PBEsol gives InGa2P2As (space group P3m1) an atomic volume of 22.7 Å^3/atom.
optB86b-vdW gives NaCl-type SrSe (ε_[001] = -0.75%, uniaxial) an atomic volume of 30.2 Å^3/atom. When unstrained SrSe (Fm-3m) is measured, the volume is 30.23 Å³/atom (diffraction).